Task: estimate the DFT-PBEsol result for TiPd [P4/nmm].
Answer: volume 15.3 Å³ per atom
Experiment gives TiPd (Pm-3m) a volume of 16.08 Å³/atom (diffraction).

Task: estimate the HSE12s result for Ge3 Pb1 Si3 Sn1 [Pm].
Answer: volume 24.8 Å³ per atom

Q: What does DFT-r2SCAN give for ordered Ga$_{0.25}$Al$_{0.75}$As$_{0.75}$Sb$_{0.25}$ [P3m1] (+2.4% biaxial strain in the (0001) plane)?
A: The volume is 25.4 Å³ per atom.

Q: What does PET-OMat-S (machine-learned potential) give for NiGaGe [P4/nmm]?
A: The volume is 14.9 Å³ per atom.